Simulation summary

| Formula | Symmetry | Case | Functional | Remark | Top optical phonon [cm-1] | experiment |
|---|---|---|---|---|---|---|
| CoCu₃ | R3̄m | - | EAM (force field) | without LO-TO splitting | 290 | - |
| Si₃C₅ | P4̄3m | - | PBE | without LO-TO splitting | 892 | - |
| MgAg₂ | Fd3̄m | using the MgCu₂ cell parameters | r2SCAN | without LO-TO splitting | 471 | - |
| rocksalt MnTe | Fm3̄m | - | LAK | not the ground state; without LO-TO splitting | 90 | MnTe (F-43m): highest zone-centre phonon 190 cm⁻¹ (film, 17 K, Raman scattering) |
| GaP | - | - | PBEsol | without LO-TO splitting | 358 | highest zone-centre phonon 364.2 cm⁻¹ (far-infrared ellipsometry) |
| gray tin (Sn) | - | - | CHGNet 0.3.0 (machine-learned potential) | without LO-TO splitting | 137 | Sn (diamond cubic (alpha-Sn), Fd-3m): highest zone-centre phonon 198 cm⁻¹ (film, 300 K, Raman spectroscopy) |
| cubic SrHfO₃ | - | [110] axis strained by +1.6%, remaining dimensions unchanged | PBE | without LO-TO splitting | 560 | - |
| GeSO₃ | P2₁/m | - | PBEsol | without LO-TO splitting | 919 | - |
| chalcopyrite AgInS2 | I-42d | - | LDA | without LO-TO splitting | 322 | - |
| β-Sn3N4 | P63/m | - | SevenNet-l3i5+D3(BJ) (machine-learned potential) | without LO-TO splitting | 730 | - |
| anti-CdCl2-type Cs₂O | - | under biaxial strain of -0.75% in the (0001) plane | r2SCAN | without LO-TO splitting | 286 | - |
| cubic SrTiO₃ | Pm3̄m | +1.5% equibiaxial strain in (001), other strain components zero | PBE | without LO-TO splitting | 493 | unstrained SrTiO3 (cubic perovskite, Pm-3m): highest zone-centre phonon 546 cm⁻¹ (earlier experimental reports) |
| RbBiO₂ | C2/c | - | PET-OMAD-S (machine-learned potential) | without LO-TO splitting | 519 | - |
| IrSn₂ | Fm3̄m | at 1 GPa | PBE | without LO-TO splitting | 148 | - |
| ZrTaGe2 | Pmmm | - | PET-OMAD-S (machine-learned potential) | without LO-TO splitting | 291 | - |
| trigonal Te | P3₁21 | - | LDA | without LO-TO splitting | 125 | highest zone-centre phonon 141 cm⁻¹ (Raman at room temperature) |